Computed values

r²SCAN+rVV10 predicts that Mg2PdIn in P4/mmm has a calculated band gap of 0.0 eV.
r²SCAN+rVV10 gives Hg1 I5 Sc1 in I-4 a hole mass in the heaviest direction of 1.10 mₑ, a holes' distance to the next band at their edge of 0.00 eV, an electrons' least distance to the next band, among the states near their edge of 0.58 eV, a holes' least distance to the next band, among the states near their edge of 0.00 eV, a greatest mass of either carrier in any direction of 2.09 mₑ and a greater of the two carriers' density-of-states masses of 2.96 mₑ.
r²SCAN, from the optical spectrum predicts that D023 Cu₃Zn has a plasma energy of the free electrons of 8.21 eV.
r²SCAN, of the electrons alone predicts that Hg1 O6 V2 in C2/m has a refractive index of 2.233 and a birefringence of 0.235.
r²SCAN gives Cs2AgGaF6 in Fm-3m (remark: without LO-TO splitting) a highest zone-center phonon frequency of 513 cm-1.
r²SCAN predicts that Ca3 Cu5 Lu6 Si5 in P-6m2 has a largest atomic moment of 0.09 μB, a magnetisation of 0.02 T and a size of the spin polarisation at Fermi level of 2 %.
r²SCAN gives Ca2 O4 Sn1 in Pbam a formation energy of -2.7 eV/atom.
r²SCAN predicts that double perovskite Ca₂ScSbO₆ has a volume of 12 Å³/atom.
r²SCAN, of the electrons alone, at long wavelengths predicts that Ac1 Al1 O4 Sr1 in C2/m has a refractive index of 1.964 and a birefringence of 0.018.
r²SCAN+rVV10 predicts that B1 F1 Y1 in Cmcm has a calculated band gap of 0.0 eV.
r²SCAN+rVV10 with independent particles and HSE06's gap, where absorption reaches 1 per μm gives Cl1 F1 Sn1 in P4/nmm (remark: by direct transitions alone, 1.00 eV above the indirect gap) a photon energy at which absorption reaches 1 per μm of 4.25 eV.
GGA-PBEsol predicts that Ca8 F12 O40 Si19 in P1 has a net magnetic moment of 0.0 μB/atom.
r²SCAN+rVV10 gives Pd1 Sr1 Tl2 in Cmcm a width of the hyperbolic range of photon energy of 0.00 eV, a chroma C* of 4, a lightness L* of 80, a redness a* of -2, a yellowness b* of 4 and a least plasma energy over polarisations of 4.18 eV.
HSE gives Li1 Ni1 O2 in P2₁/c a formation energy of -1.5 eV/atom. As measured, Li1 Ni1 O2 (R-3m) has a formation enthalpy of -593.2 kJ/mol (powder, 298 K, high-temperature oxide melt drop solution calorimetry).
r²SCAN gives CsLiMnS2 in I-4m2 a calculated band gap of 2.5 eV.
r²SCAN+rVV10 predicts that Li2 O9 Si4 in R3 has a net magnetic moment of 0.0 μB/atom.
GGA-PBEsol gives B2 Ca1 Mg6 in P3m1 a density of 2.00 g/cm³ and a states at Fermi level of 0.40 per eV per atom.
vdW-DF3-opt2 predicts that Br3 Ga1 Mg1 in R-3 has a net magnetic moment of 0.0 μB/atom.
r²SCAN gives Ba3 O9 Sb2 Y1 in Immm an energy above competing phases of 21 meV/atom.
r²SCAN predicts that Ge1 Li1 Ni1 Ru1 in P4/nmm has a net magnetic moment of 0.0 μB/atom.
r²SCAN predicts that Pt4 Sc5 Si6 in Immm has a formation energy of -1.2 eV/atom.
HSE gives LiSrAlSb2 in I-4m2 a calculated least direct gap of 0.93 eV.
r²SCAN gives Na2 Rb1 in Imma a phonon-limited resistivity at 300 K of 20 μΩ cm.
r²SCAN with spin-orbit coupling predicts that K5PdSbH2 in P4/mmm has a spin splitting at the conduction edge in r2SCAN of 0.000 meV, a spin splitting at the valence edge in r2SCAN of 0.000 meV, a linear coefficient of the conduction edge's spin splitting in r2SCAN of 0.00 eV Å, a linear coefficient of the valence edge's spin splitting in r2SCAN of 0.00 eV Å and a valley splitting of the valence edge in r2SCAN of 0.000 meV.